First-principles data

When zinc silicon nitride in P3m1 is calculated with PBE0, the calculated smallest direct gap is 2.927 eV.
When BaPbOS in R3m (uniaxially strained by +1% along [0001]) is calculated with RPBE, the calculated smallest direct gap is 2.038 eV.
When MgSnO2 in P4mm (constrained to the CdSnO2 lattice) is calculated with DFT-LDA, the calculated smallest direct gap is 1.610 eV.
When BaPbSn2O6 in Amm2 (biaxially strained by +1% in the (001) plane, cell otherwise fixed) is calculated with GGA-PBE, the calculated smallest direct gap is 1.477 eV.
When Mg2CdCaS4 in Cm is calculated with PBEsol+SOC, the calculated smallest direct gap is 2.516 eV.
When ordered Ge0.25Si0.75C in P3m1 (constrained to the PbSi3C4 lattice) is calculated with HSE, the calculated smallest direct gap is 4.230 eV.
When wurtzite aluminum nitride in P6_3mc (at 12 gigapascals) is calculated with HSEsol, the calculated smallest direct gap is 5.847 eV. In the lab, AlN (P63mc) at ambient pressure shows a band gap of 6.28 eV.
We ran GGA-PBE on ordered SrZr0.5Ti0.5O3 in Pmm2 (constrained to the Ba2ZrTiO6 lattice) and found that its calculated smallest direct gap is 2.767 eV.
When SnGeSi4 in P3m1 is calculated with r²SCAN, the calculated smallest direct gap is 0.587 eV.
When zirconium disulfide in P-3m1 is calculated with HSE03, the calculated smallest direct gap is 2.094 eV.
We ran HSE on pyrargyrite (Ag3SbS3) in R3c (at 2 GPa) and found that its calculated smallest direct gap is 2.038 eV.
When ordered CaZr0.5Ti0.5O3 in Amm2 (constrained to the Pb2ZrTiO6 lattice) is calculated with r2SCAN+rVV10, the calculated smallest direct gap is 3.293 eV.
When zinc-blende cadmium telluride in F-43m (uniaxially strained by -1% along [111]) is calculated with r2SCAN+SOC, the calculated smallest direct gap is 0.893 eV. When unstrained CdTe (F-43m) is measured, the band gap is 1.56 eV (0 K).
We ran HSE on ordered Ba0.5Sr0.5TiO3 in Fm-3m (uniaxially strained by -3% along [111]) and found that its calculated smallest direct gap is 3.191 eV. As measured, Ba0.5Sr0.5TiO3 (alloy, Pm-3m) has a smallest direct gap of 3.96 eV (film, optical transmittance).
We ran DFT-LDA on In6AlP7 in I-4m2 and found that its calculated smallest direct gap is 0.859 eV.
When ordered CdS0.125Se0.875 in Pm (shear strain of +6.75% between the [100] and [001] directions) is calculated with HSE06@PBE, the calculated smallest direct gap is 1.395 eV.
We ran HSE on In4GaScN6 in Cm and found that its calculated smallest direct gap is 1.920 eV.
When Zn2HgTe3 in I-4m2 is calculated with HSE06@PBE, the calculated smallest direct gap is 1.266 eV.
When Na2PtO2 in Immm (-1.2% isotropic strain within the (001) plane) is calculated with DFT-LDA, the calculated smallest direct gap is 1.908 eV.
We ran DFT-LDA on ordered Ge0.625Si0.375 in P3m1 (+0.5% isotropic strain within the (0001) plane) and found that its calculated smallest direct gap is 0.326 eV.
When MgCdGeSiO6 in R3 is calculated with PBE0@PBE, the calculated smallest direct gap is 5.814 eV.
When a two-dimensional (2D) nanosheet of ordered GaTe0.25Se0.25S0.5 is calculated with DFT-LDA, the calculated smallest direct gap is 1.473 eV.
We ran HSE06@PBE on Y2AlN3 in P-3m1 (at 10 gigapascals) and found that its calculated smallest direct gap is 2.450 eV.
When PbCaTi2O6 in R3m is calculated with LAK, the calculated smallest direct gap is 3.046 eV.
When a sheet of Ti3S4Se2 (on the lattice of Zr3S4Se2) is calculated with PW91, the calculated smallest direct gap is 0.335 eV.
When Li12Au4SO11 in Amm2 is calculated with GGA-PBEsol, the calculated smallest direct gap is 1.655 eV.
When LiBaP in P-62m is calculated with HSE06@PBE, the calculated smallest direct gap is 1.456 eV.
When Na3V6N11 in P4bm is calculated with r²SCAN, the calculated smallest direct gap is 1.391 eV.
When 1T-SnSSe (uniaxially strained by +1.2% along [11-20]) is calculated with GW (G0W0@PBE), the calculated smallest direct gap is 1.671 eV.
We ran GGA-PBE on monoclinic zirconia in P2_1/c (-2% isotropic strain within the (001) plane) and found that its calculated smallest direct gap is 3.710 eV. When unstrained ZrO2 (monoclinic, P21/c) is measured, the smallest direct gap is 5.3 eV (electron energy loss spectroscopy).
We ran HSE06@PBE on KNbSe2 in P6_3/mmc (-1% isotropic strain within the (0001) plane) and found that its calculated smallest direct gap is 1.714 eV.
When InGaO3 in R32 (biaxially strained by +3% in the (10-10) plane, cell otherwise fixed) is calculated with HSE06@PBE, the calculated smallest direct gap is 2.795 eV. When unstrained InGaO3 (β-Ga2O3 type, C2/m) is measured, the band gap is 3.3 eV (approximate).